Calculated properties

crystal, symmetry, case, method, remark, result, measured
Ga2Te5, I4/m, "[100] axis strained by +3%, remaining dimensions unchanged", GW (G0W0@HSE06), -, calculated minimum vertical band gap 2.037 eV, "Ga2Te5 (I4/m): smallest direct gap 1.36 eV (film, optical absorption corrected for scattering)"
La2SnN2Se2, I4/mmm, -, PBEsol, without LO-TO splitting, highest phonon wavenumber at q = 0 (without LO–TO splitting) 672 1/cm, -
Bi3O4Cl, P4/mmm, lattice parameters set to Bi3O4Br values, MACE-MPA-0 (machine-learned potential), -, C11 127.6 GPa; C12 66.09 GPa; C13 23.86 GPa; C33 74.97 GPa; C44 -2.66 GPa, -
TlSe-type InGaSe2, I4/mcm, +2.4% equibiaxial strain in (001), PBEsol, -, calculated band-gap energy 0.00 eV, -